{"formula": "Hf₂TiGa₂", "sg": "P4/mbm", "xc": "GGA-PBEsol", "calculated Eg [eV]": 0.00}
{"formula": "Cs2NaScH6", "case": "(110) film, about 9 Å thick, with I for the outermost H", "xc": "r²SCAN", "work function Φ [eV]": 3.01}
{"formula": "ZrSn₃SSe₇", "sg": "P1", "case": "neutral antisite selenium on the tin sublattice (site 1 of 3), 24-site supercell, all Δμ = 0 relative to the elemental phases", "xc": "r2SCAN+rVV10+SOC", "remark": "doubtful: it includes the strain energy of another functional's geometry", "formation energy [eV]": 1.96}
{"formula": "Ga2Al2P3As", "sg": "P3m1", "case": "(11-20) surface, 7.8 Å film", "xc": "HSE", "EA [eV]": 3.56}
{"formula": "(010) CaNiAl surface", "sg": "Pbcm", "case": "thickness t = 11.2 Å", "xc": "DFT-LDA", "work function Φ [eV]": 3.10}
{"formula": "(100) AuSn surface", "sg": "Pnma", "case": "thickness t = 4.3 Å", "xc": "r2SCAN+rVV10", "surface energy γ [J/m^2]": 0.81}
{"formula": "Sr₂MgGa₇", "sg": "P-4m2", "case": "neutral gallium vacancy defect (site 4 of 5), 30-site supercell, all Δμ = 0 relative to the elemental phases", "xc": "WC", "remark": "doubtful: it includes the strain energy of another functional's geometry", "formation energy [eV]": 1.08}
{"formula": "(11-20) CoPt₂Ni surface", "sg": "R-3m", "case": "thickness t = 8.0 Å", "xc": "vdW-DF-cx", "work function Φ [eV]": 4.83}
{"formula": "(001) NaMoF₆ surface", "sg": "Fm-3m", "case": "thickness t = 8.3 Å", "xc": "r²SCAN", "magnetic moment per atom [μ_B/atom]": 0.12}
{"formula": "Nb3W4", "sg": "R3", "xc": "r²SCAN", "electronic DOS in a window of about ±0.4 eV centered on the Fermi energy [states/eV per atom]": 0.593}
{"formula": "BiF₃", "sg": "Pnma", "experiment": "a = 6.56, b = 7.017, c = 4.845 Å (powder XRD, on the paper's own axes)", "xc": "HSE", "unit-cell parameter a [angstrom]": 6.525, "unit cell dimension b [angstrom]": 7.015, "c-axis lattice parameter [angstrom]": 5.108}
{"formula": "Mg2HgZn2Se5", "sg": "Cm", "case": "neutral Zn vacancy (site 1 of 2), 30-atom cell", "xc": "r²SCAN", "mean outward relaxation of the nearest neighbours around the defect [angstrom]": 0.024, "maximum host-atom displacement Δr_max [angstrom]": 0.153}